Calculated properties

crystal & space group & system & theory & cell volume per atom [Å3/atom] & experiment \\
\hline
B3 TiC & - & - & GGA-PBEsol & 12.9 & TiC (Fm-3m): volume = 10.13 Å³/atom (diffraction) \\
cubic NbWMoNi & F$\bar{4}$3m & - & MACE-MPA-0 (machine-learned potential) & 15.2 & - \\
rock-salt BaO & Fm$\bar{3}$m & - & PET-OMAD-S (machine-learned potential) & 20.9 & - \\
tetragonal In$_{2}$PSb & P$\bar{4}$m2 & - & LDA & 28.7 & - \\
tetragonal GaAlSb$_{2}$ & P$\bar{4}$m2 & -1.2% (001) biaxial strain & PET-OMAD-S (machine-learned potential) & 28.5 & - \\
tetragonal Sc$_{2}$BC$_{2}$ & I4/mmm & - & PET-OMAD-S (machine-learned potential) & 11.5 & - \\
B2 ZrRu & Pm-3m & - & r²SCAN & 17.3 & volume = 17.16 Å³/atom (diffraction) \\
cubic NbMo & Pm$\bar{3}$m & - & optB88-vdW & 16.8 & - \\
rock-salt PbS & - & under an applied pressure of 2 GPa & GGA-PBEsol & 24.9 & PbS (Fm-3m) at ambient pressure: volume = 26.15 Å³/atom (diffraction) \\
AlSb & F-43m & +0.5% biaxial strain in the (001) plane & PBE+SOC & 30.4 & unstrained AlSb (F-43m): volume = 28.86 Å³/atom (diffraction) \\
GaAlP2 & P3m1 & -2% biaxial strain in the (0001) plane & PET-OMat-S+D3(BJ) (machine-learned potential) & 19.6 & - \\
Ba2CuO2Cl & R-3m & - & GGA-PBEsol & 24.2 & volume = 24.99 Å³/atom (diffraction) \\